monoclinic Li2VGaO4 (lithium vanadium gallium oxide) (space group P2/m), constrained to the Li2VAlO4 lattice / DFT-PBE / mean NN distance: 2.019 Å / ⟨dNN⟩ (Ga site, 6-fold coordination): 2.004 Å
orthorhombic InGaPSb (space group Pmm2) / DFT-PBE / mean atomic volume: 28.1 Å3/atom
trigonal Pb3C2Ge (space group P3m1), under uniaxial strain of +4.5% in the [0001] direction / DFT-PBEsol / density of states within about 0.2 eV of the Fermi energy: 0.321 states/eV per atom / energy difference ΔE with respect to the unstrained lattice: 8.280 meV atom⁻¹ / longitudinal stress in uniaxial tension (+) or compression (−): 2.701 GPa
orthorhombic HfGeSi2O8 (space group Pmmm) / DFT-PBE / cell length a: 2.880 Å / unit-cell parameter b: 6.374 Å / c lattice constant: 6.386 Å / D_calc: 6.165 g/cm^3 / mean NN distance: 1.862 Å / min. Ge–1NN distance: 1.830 Å
rhombohedral ScBi2FeO6 (scandium bismuth iron oxide) (space group R3) / DFT-PBEsol / cell length a: 5.644 Å / c lattice constant: 14.07 Å / D_calc: 7.891 g/cm^3 / mean NN distance: 2.060 Å / min. Bi–1NN distance: 2.289 Å / longest Bi–X distance (X = first-shell neighbor): 2.484 Å
L12 Ni3Fe (space group Pm-3m), under biaxial strain of +1.2% in the (001) plane / DFT-PBE / magnetic moment: 1.19 μB per atom [measured: unstrained Ni3Fe (Cu3Au type, Pm-3m): saturation moment per atom 1.2 μB (0 K, ordered state)]
Sc2AlN3 (space group Immm), +1% biaxial strain in the (001) plane / DFT-r2SCAN / harmonic mean of the directional hole effective masses: 0.417 m_0 / energy difference ΔE with respect to the unstrained lattice: 3.340 meV atom⁻¹ / average of the two in-plane principal stresses (tension taken as positive): 5.054 GPa
orthorhombic Sc2Pt3Si2 (scandium platinum silicide) (space group Pbam), under biaxial strain of +2.25% in the (010) plane / PET-OMAD-S (machine-learned potential) / mean atomic volume: 16.2 Å3/atom [measured: unstrained Sc2Pt3Si2 (Pbam): volume 15.87 Å³/atom (298 K, diffraction)]